WSSe (space group P-6m2), neutral W-on-Se antisite (W_Se), 24-atom cell by HSE06 → calculated max. energy gap near E_F 0.584 eV, calculated ε(lowest unoccupied) − ε(highest occupied) 0.000 eV [observed: WSSe (P3m1): optical gap = 1.9 eV (film, 1 layer, 0 K, photoluminescence)]
CdHgZnTe3 (space group Imm2), (100) surface, 6.7 Å film by GGA-PBEsol → ionization potential (IP) 5.04 eV
Al5GaAs3I3 (space group Cm) by PET-OMat-S (machine-learned potential) (remark: doubtful: it includes the strain energy of another functional's geometry) → formation energy -0.22 eV/atom
Ga2TeSe (space group P63mc), Ge-on-Ga substitution (Ge_Ga) (next to 1 Ga and 3 Te), 1 in 16 by r2SCAN+D3(BJ) (remark: doubtful: it includes the strain energy of another functional's geometry) → substitutional energy 1.52 eV